The (110) surface of 3C-gallium phosphide (thickness t = 17.5 Å) was studied in revPBE, where its ionization energy equals 5.28 eV. When it is measured, the ionisation energy is 5.95 eV ((110) face).
A 2D sheet of Ge₄Se₃S was studied in DFT-HSE06, where its ionization energy equals 4.86 eV.
The (001) surface of rock-salt ZnO (space group Fm-3m) (10.7 Å film) was studied in rSCAN, where its ionization energy equals 5.33 eV. In experiments on ZnO (P63mc), the ionisation energy is 7.4 eV.
Within DFT (LDA), the (001) surface of rocksalt sodium bromide (thickness t = 11.9 Å) is found to have an ionization energy of 6.60 eV.
Within DFT-PBEsol, the (112̄0) surface of rhombohedral AlInPAs (space group #160) (thickness t = 4.1 Å) is found to have an ionization energy of 5.58 eV.
A 2D sheet of Pt₂TiTe₂Se₄ was studied in DFT-PBEsol (remark: doubtful), where its ionization energy equals 4.57 eV.
The (001) surface of rocksalt tin telluride (space group #225) (thickness t = 15.7 Å) was studied in DFT-HSE06, where its ionization energy equals 4.23 eV.
The (112̄0) surface of rhombohedral GaInNSb (space group #160) (thickness t = 3.9 Å) was studied in PW91, where its ionization energy equals 4.95 eV.
A 2D sheet of SnGeSSe₃ was studied in DFT-HSE06 (remark: doubtful), where its ionization energy equals 6.32 eV.
Within DFT-HSE06, a 2D sheet of tetragonal lead(II) oxide (space group #129) (4 monolayers) is found to have an ionization energy of 4.68 eV.
Within DFT-PBEsol, the (110) surface of tetragonal Pb₅SeTe₄ (space group #139) (thickness t = 12.8 Å) is found to have an ionization energy of 4.59 eV.
Within r2SCAN+D3(BJ), a 2D sheet of tetragonal Ge₂CO₂ (space group #119) (2 monolayers) is found to have an ionization energy of 7.76 eV.